Computed values

Compound; Space group; Case; Theory; Remark; Result; measured
Sn2Ni3Sb2; C2/m; +1% equibiaxial strain in (001); GGA-PBEsol; -; average DOS within approximately ±0.2 eV of the Fermi level 0.456 states/eV per atom; -
ZrCu; Pm-3m; +1.5% biaxial strain in the (001) plane, other dimensions held; PBE+SOC; -; "average DOS within approximately ±0.2 eV of the Fermi level 1.438 states/eV per atom; average v_F 2.842 10⁵ m/s"; -
Sn4Cu3Pt; P2/m; +2% equibiaxial strain in (010); LDA; -; "average DOS within approximately ±0.2 eV of the Fermi level 0.338 states/eV per atom; E_strained − E_unstrained 5.177 meV atom⁻¹; mean in-plane stress σ_∥ (positive = tensile) 2.204 GPa"; -
MnKP; P4/nmm; -; GGA-PBE; not the ground state; "average DOS within approximately ±0.2 eV of the Fermi level 0.745 states/eV per atom; DOS spin polarization near E_F -45.10 %; highest spin magnetic moment among all atomic sites 1.755 μ_B"; ordered moment 3.96 μB (powder, for Mn, 12 K, neutron diffraction)
KGeAsI2; P-6m2; at 1.5 GPa; GGA-PBEsol; -; average DOS within approximately ±0.2 eV of the Fermi level 1.073 states/eV per atom; -
Na3As-type Rb3As; -; -; GGA-PBEsol; doubtful; average DOS within approximately ±0.2 eV of the Fermi level 0.098 states/eV per atom; -
In2B2PBi3; Pmm2; -; PBE+D3(BJ); -; average DOS within approximately ±0.2 eV of the Fermi level 0.386 states/eV per atom; -
TiRh2Mn; Fm-3m; -; GGA-PBEsol; -; "average DOS within approximately ±0.2 eV of the Fermi level 0.337 states/eV per atom; average v_F 3.733 10⁵ m/s; DOS spin polarization near E_F -16.02 %; highest spin magnetic moment among all atomic sites 3.656 μ_B"; -
CoNbSi2; P4/mmm; -; GGA-PBE; -; "average DOS within approximately ±0.2 eV of the Fermi level 0.695 states/eV per atom; average v_F 2.606 10⁵ m/s"; -
Fe4PbSi3; R3; -; GGA-PBEsol; -; "average DOS within approximately ±0.2 eV of the Fermi level 0.879 states/eV per atom; DOS spin polarization near E_F -70.93 %; highest spin magnetic moment among all atomic sites 1.390 μ_B"; -
ZrVC2; C2/m; -; r2SCAN+rVV10; -; average DOS within approximately ±0.2 eV of the Fermi level 0.434 states/eV per atom; -
Au; -; -; r²SCAN; -; "average DOS within approximately ±0.2 eV of the Fermi level 0.271 states/eV per atom; average v_F 14.23 10⁵ m/s"; -
NbHfCN; P4/mmm; -; GGA-PBEsol; -; "average DOS within approximately ±0.2 eV of the Fermi level 0.349 states/eV per atom; average v_F 8.040 10⁵ m/s"; -
ReTaSe3Te; P3m1; -; MS2; -; average DOS within approximately ±0.2 eV of the Fermi level 0.836 states/eV per atom; -
Sn8CuAu; C222; +1% equibiaxial strain in (001); GGA-PBE; -; "average DOS within approximately ±0.2 eV of the Fermi level 0.459 states/eV per atom; E_strained − E_unstrained 1.169 meV atom⁻¹"; -
ZrSiO; P4/nmm; -; GGA-PBE; -; "average DOS within approximately ±0.2 eV of the Fermi level 0.183 states/eV per atom; Voigt–Reuss–Hill shear modulus 111.5 GPa; VRH Young's modulus 275.3 GPa; elastic tensor component C11 315.1 GPa; elastic tensor component C12 97.36 GPa; elastic tensor component C13 83.27 GPa"; -